Task: estimate the r²SCAN result for AgCaPO4 (space group I-4, no. 82).
Answer: εs 6.6

Q: What does HISS give for SnCdCuAgSeS3 (space group P1, no. 1) (-3% biaxial strain in the (010) plane)?
A: The computed minimum direct band gap is 1.697 eV, the E_strain is 10.65 meV per atom and the average in-plane stress (σxx + σyy)/2 (tensile > 0) is -2.389 GPa.

In experiments on CuAlS2 (I-42d), the band gap is 3.5 eV (chalcopyrite).
Q: What does RS-DDH give for chalcopyrite CuAlS2 (space group I-42d)?
A: The computed bandgap energy is 3.26 eV.

Task: estimate the PBEsol result for AgAsSe (space group P-3m1) (on the lattice of CuAsSe).
Answer: (ρλ)_c 43.22 10⁻¹⁶ Ω m²

In experiments on Mg3BN3 (P63/mmc), the volume is 12.46 Å³/atom (diffraction).
Q: What does HSE06 give for Mg3BN3 (space group P4/mmm)?
A: The cell volume per atom is 10.6 Å³/atom.

Task: estimate the r²SCAN result for RaS2 (space group C2/c) (-0.8% biaxial strain in the (001) plane).
Answer: lowest ω_opt(Γ) (< 0 if imaginary) 50.72 1/cm

Q: What does DD-RSH-CAM give for tetrafluorogermane (GeF4) (space group I-43m, no. 217)?
A: The computed bandgap energy is 13.97 eV.

Task: estimate the HSE06 result for AgNaS (space group F-43m, no. 216).
Answer: formation energy from the elements -0.65 eV/atom